First-principles data

Task: estimate the r2SCANh result for Cu1 K2 Nb1 Se4 in Fddd, no. 70.
Answer: theoretical lowest direct bandgap 2.31 eV, volumetric mass density 3.87 g cm⁻³ and energy relative to competing phases 10 meV atom⁻¹

Task: estimate the r2SCAN+rVV10 result for LiBeN in Pnma.
Answer: theoretical lowest direct bandgap 4.06 eV

Q: What does HSE06 hybrid DFT give for SrAg2SiSe4 in I-42m?
A: The theoretical lowest direct bandgap is 1.78 eV, the volumetric mass density is 5.30 g cm⁻³ and the energy relative to competing phases is -6 meV atom⁻¹.

Q: What does r2SCAN+rVV10 give for I12 Ni1 Sc7 in R-3, no. 148?
A: The theoretical lowest direct bandgap is 0.33 eV.

Q: What does r2SCAN meta-GGA give for K2NiP2 in Cmcm?
A: The theoretical lowest direct bandgap is 0.78 eV.

Q: What does HSE06 hybrid DFT give for Ag1 F6 Sn1 in P-1, no. 2?
A: The theoretical lowest direct bandgap is 2.96 eV.

Task: estimate the HSEsol result for Be1 Ca2 N2 in Ibam, no. 72.
Answer: theoretical lowest direct bandgap 2.68 eV, volumetric mass density 3.27 g cm⁻³ and energy relative to competing phases 97 meV atom⁻¹

Q: What does r2SCAN+rVV10 give for O4 Ta1 V1 in I41md, no. 109?
A: The theoretical lowest direct bandgap is 0.58 eV.

In experiments on Gd2ZnTiO6 (P21/c), the band gap is 3.8 eV (powder, diffuse reflectance).
Task: estimate the r2SCAN meta-GGA result for Gd2ZnTiO6 in P21/c.
Answer: theoretical lowest direct bandgap 3.47 eV

Task: estimate the r2SCAN meta-GGA result for O2 Ta1 Te1 in P21/m, no. 11.
Answer: theoretical lowest direct bandgap 0.36 eV

Task: estimate the HSE06 hybrid DFT result for Al1 Cu1 Ge2 P4 in I-4, no. 82.
Answer: theoretical lowest direct bandgap 1.67 eV

Task: estimate the r2SCAN+rVV10 result for C1 Cl1 N1 in Pmmn, no. 59.
Answer: theoretical lowest direct bandgap 6.26 eV

Task: estimate the HSE06 hybrid DFT result for Br2 Cl2 Cs1 Re1 in C2/c, no. 15.
Answer: theoretical lowest direct bandgap 3.12 eV

Experiment gives Ba2 Cd2 Cu2 S5 (C2/m) a band gap of 2.21 eV (UV-vis diffuse reflectance).
Q: What does HSE06 hybrid DFT give for Ba2 Cd2 Cu2 S5 in C2/m, no. 12?
A: The theoretical lowest direct bandgap is 2.19 eV.

Task: estimate the HSE06 hybrid DFT result for In2 Mg1 S4 in I-4, no. 82.
Answer: theoretical lowest direct bandgap 3.03 eV

Task: estimate the HSEsol result for SrP in P-62m.
Answer: theoretical lowest direct bandgap 1.75 eV, volumetric mass density 3.57 g cm⁻³ and energy relative to competing phases -27 meV atom⁻¹

Experiment gives Al1 Lu1 O3 (perovskite, Pnma) a density of 8.3 g/cm³ (single crystal, Ce-activated).
Task: estimate the HSE06 hybrid DFT result for Al1 Lu1 O3 in P63/mmc, no. 194.
Answer: theoretical lowest direct bandgap 5.39 eV and volumetric mass density 7.30 g cm⁻³

Task: estimate the r2SCAN+U result for F4 Fe1 in P21/c, no. 14.
Answer: theoretical lowest direct bandgap 1.89 eV

Task: estimate the HSE06 hybrid DFT result for Ge3 Rh2 Te3 in R-3, no. 148.
Answer: theoretical lowest direct bandgap 0.80 eV

Q: What does HSE06 hybrid DFT give for Br3 Cl1 Se2 in R3, no. 146?
A: The theoretical lowest direct bandgap is 2.75 eV.

Q: What does HSE06 hybrid DFT give for rruffite (Ca2Cu(AsO4)2·2H2O)?
A: The theoretical lowest direct bandgap is 4.57 eV.

Q: What does HSE06 hybrid DFT give for Cl1 Lu1 O1 in R-3m, no. 166?
A: The theoretical lowest direct bandgap is 6.29 eV.

Task: estimate the HSEsol result for Br1 I1 Zr1 in P21/m, no. 11.
Answer: theoretical lowest direct bandgap 1.00 eV, volumetric mass density 5.41 g cm⁻³ and energy relative to competing phases 18 meV atom⁻¹

Q: What does r2SCAN+D4 give for BiXeF9 in P-1?
A: The theoretical lowest direct bandgap is 1.59 eV.